Simulation summary

According to r2SCAN+U, Na3MnCl6 (space group #14) has a volume of 22.8 Å³/atom.
According to r2SCAN, Th3P4-type Pa3As4 has a volume of 22.7 Å³/atom.
At the r2SCAN level, La2SnO5 (space group #55) shows a volume of 13.6 Å³/atom.
According to r2SCAN, LaAg3S3 (space group #148) has a volume of 22.9 Å³/atom.
At the r2SCAN+rVV10 level, Fr2HgI2Cl2 (space group #11) shows a volume of 42.0 Å³/atom.
Measurements on LiAuI4 (P21/c) find a volume of 33.09 Å³/atom (diffraction). At the r2SCAN+rVV10 level, LiAuI4 (space group #14) shows a volume of 33.2 Å³/atom.
According to r2SCAN, Sc2Ni2Ge (space group #71) has a volume of 15.6 Å³/atom.
According to r2SCAN, Cu2PdSiSe4 (space group I-42m) has a volume of 21.1 Å³/atom.
At the r2SCAN+U level, MgNiAs2O7 (space group #14) shows a volume of 12.1 Å³/atom.
At the r2SCAN level, Mg3Zn2Ga (space group #123) shows a volume of 17.8 Å³/atom.
Experiment gives Ca2IrO4 (P-62m) a volume of 11.70 Å³/atom (diffraction). At the r2SCAN level, Ca2IrO4 (space group P-62m) shows a volume of 12.0 Å³/atom.
According to r2SCAN, LiPuNb2N4 (space group #10) has a volume of 11.5 Å³/atom.
At the r2SCAN level, Zr3Zn4Sn2 (space group #12) shows a volume of 18.8 Å³/atom.
At the r2SCAN level, Ca2Rh4Ga3Sn (space group #115) shows a volume of 18.9 Å³/atom.
At the r2SCAN level, ZrCu6Ga6 (space group #71) shows a volume of 13.9 Å³/atom.
According to r2SCAN, CaPd2P (space group #63) has a volume of 17.6 Å³/atom.